First-principles data

PET-OMAD-S (machine-learned potential) predicts that the ordered Hf$_{0.5}$Ti$_{0.5}$Si (1 1 0) surface in Pmc2$_1$, No. 26 (t$_{film}$ = 9.0 Å) has a surface energy of 2.20 J/m^2.

r2SCAN predicts that Ge3C in P3m1 (remark: doubtful: it includes the strain energy of another functional's geometry) has an E$_f$ of 0.58 eV atom⁻¹.

SevenNet-l3i5 (machine-learned potential) predicts that Sr4AlGaTa2O12 in P4/m has an average volume per atom of 12.5 Å³ per atom.

LDA gives the cubic Ag$_2$O (1 1 1) surface (t$_{film}$ = 8.0 Å) a calculated direct band gap of 0.651 eV. In experiments on bulk Ag2O (Pn-3m), the band gap is 1.2 eV (300 K).

HSE06@PBE predicts that the (110) surface of zinc-blende SnC in F-43m (5.3 Å film, hydrogen-capped) has an E$_{vac}$ − E$_{CBM}$ of 2.09 eV.

r2SCAN+D3(BJ) predicts that SnHfTe2S2 in P2/m has a calculated bandgap energy of 0.00 eV.

PBE predicts that ordered Sc$_{0.6}$In$_{0.4}$N in Immm, No. 71 (remark: doubtful: it includes the strain energy of another functional's geometry) has an E$_f$ of -0.98 eV atom⁻¹.

r2SCAN+rVV10 predicts that the NiCu$_2$Al$_4$ (11$\bar{2}$0) surface in R3m, No. 160 (t$_{film}$ = 6.9 Å) (remark: doubtful: it includes the strain energy of another functional's geometry) has a surface energy of 1.49 J/m^2.

PBEsol predicts that a 2D slab of BN in P$\bar{6}$m2, No. 187 (1L) has an E$_{vac}$ − E$_{CBM}$ of 1.28 eV. When BN (cubic, F-43m) is measured, the electron affinity is -0.3 eV.

WC gives ordered Ba$_{1.5}$Sr$_{0.5}$ZrSnO$_6$ in I4mm, No. 107 (remark: doubtful: it includes the strain energy of another functional's geometry) a ΔH$_{mix}$ relative to Ba$_2$ZrSnO$_6$ (P4/mmm) and Sr$_2$ZrSnO$_6$ (P4/mmm) of 0.525 meV/atom.

PBE+D3(BJ) predicts that the zinc-blende AlP (1 1 0) surface in F$\bar{4}$3m, No. 216 (t$_{film}$ = 17.4 Å) has an E$_{vac}$ − E$_{CBM}$ of 4.48 eV.

PBEsol predicts that the ordered Ge$_{0.5}$Si$_{0.5}$O$_2$ (1 0 0) surface in P2$_1$, No. 4 (t$_{film}$ = 4.3 Å) has an E$_{vac}$ − E$_{CBM}$ of 4.13 eV.

r2SCAN predicts that W$_4$TaMo$_3$ in Pm, No. 6 has a density of states within about 0.4 eV of the Fermi energy of 0.480 states/eV per atom and a ΔH$_{mix}$ relative to WMo (Ama2) and WTa (Ama2) of -24.83 meV/atom.

PBE predicts that Pt-site vanadium in a sheet of PtTe$_2$ (on 1 of 12 sublattice sites) (remark: doubtful: the moment doesn't fit the electron count, so bands are partly filled on this k-mesh) has a cell spin magnetic moment of 1.612 μB and a maximum site-projected spin moment of 1.645 μB.

PBE+D3(BJ) gives a neutral Te vacancy (V$_{Te}$) (site 2 of 3) in ordered HfS$_{0.5}$Se$_{0.75}$Te$_{0.75}$ in P3m1, No. 156 (36-atom host supercell, chemical potentials taken from the elemental phases) a defect formation energy of 2.76 eV.

EAM (force field) gives FeMo$_2$Ni$_2$ in C2/m, No. 12 (remark: not the ground state) a transverse wave speed c$_T$ in a polycrystalline solid of 2.681 km s⁻¹ and a θ$_D$ from the mean sound velocity of 376.7 K.

PBEsol predicts that the PtNiGeSi (1 0 0) surface in Pmn2$_1$, No. 31 (t$_{film}$ = 5.3 Å) has a surface energy of 1.61 J/m^2.

revTPSS gives a 2D slab of ordered GaTe$_{0.5}$Se$_{0.5}$ in P6$_3$mc, No. 186 (number of layers: 3) (remark: doubtful) an ionization energy of 4.56 eV.

r2SCAN gives vaesite (NiS$_2$) a density of states within about 0.4 eV of the Fermi energy of 0.745 states/eV per atom.

r2SCAN gives a neutral Mo vacancy (V$_{Mo}$) in MoB$_2$ in P6$_3$/mmc, No. 194 (48-atom host supercell, B-rich regime) a defect formation energy of 1.86 eV.

PBE+D3 predicts that the (1 0 0) surface of low cristobalite (SiO$_2$) (t$_{film}$ = 7.6 Å) has a calculated direct band gap of 5.963 eV. Experimentally, bulk SiO2 (P42/mnm) has an optical gap of 8.75 eV (single crystal, 290 K, optical absorption threshold).

PBE gives Na2NiTiO4 in P2/m a maximum site-projected spin moment of 1.519 μB.

PBE gives the (100) surface of Sc5InN6 in C2/m (14.3 Å film) (remark: doubtful: it includes the strain energy of another functional's geometry) a surface energy of 2.78 J/m^2.

r2SCAN gives the (001) surface of Ag2CO3 in P21/m (14.8 Å film) an E$_{vac}$ − E$_{CBM}$ of 5.38 eV.